ZrSiTe (P4/nmm): theory against experiment

Lattice constant a
- calculated, GGA-PBEsol: 3.698 Å
- calculated, PBE+D3(BJ): 3.692 Å
- calculated, GGA-PBE: 3.691 Å
- calculated, r²SCAN+D3(BJ): 3.664 Å
- measured: 3.69 Å (tetragonal, single crystal)

Lattice constant c
- calculated, GGA-PBEsol: 9.124 Å
- calculated, r²SCAN+D3(BJ): 9.985 Å
- calculated, PBE+D3(BJ): 8.998 Å
- calculated, GGA-PBE: 10.09 Å
- measured: 9.51 Å
- measured: 9.496 Å (tetragonal, single crystal)
- measured: 9.56 Å (PbFCl type, X-ray diffraction)
- measured: 9.508 Å (tetragonal)

Bulk modulus
- calculated, GGA-PBEsol: 74.05 GPa
- calculated, PBE+D3(BJ): 78.38 GPa
- calculated, r²SCAN: 40 GPa
- calculated, MACE-MPA-0+D3(BJ) (machine-learned potential): 106.5 GPa
- calculated, r²SCAN+D4: 49 GPa
- calculated, LDA: 81 GPa
- calculated, r²SCAN+rVV10: 52.4 GPa
- calculated, optB88-vdW: 50.19 GPa
- calculated, GGA-PBE: 37.25 GPa
- calculated, MACE-MPA-0 (machine-learned potential): 39.4 GPa
- measured: 40.9 GPa (single crystal, high-pressure single-crystal X-ray diffraction)